Experiment gives ReSTe (F-43m) a volume of 21.19 Å³/atom (diffraction). vdW-DF3-opt1 predicts that cubic ReSTe in F-43m has an atomic volume of 21.3 Å³/atom.
Measurements on unstrained TeO2 (P41212) find a volume of 14.66 Å³/atom (diffraction). r2SCAN meta-GGA gives TeO2 in C2 (+3% biaxial strain in the (100) plane) an atomic volume of 16.4 Å³/atom.
PET-OMAD-S (machine-learned potential) gives monoclinic intermetallic Pd2Al in C2/m an atomic volume of 14.4 Å³/atom.
SCAN predicts that orthorhombic PtGeS in Pca21 has an atomic volume of 16.8 Å³/atom.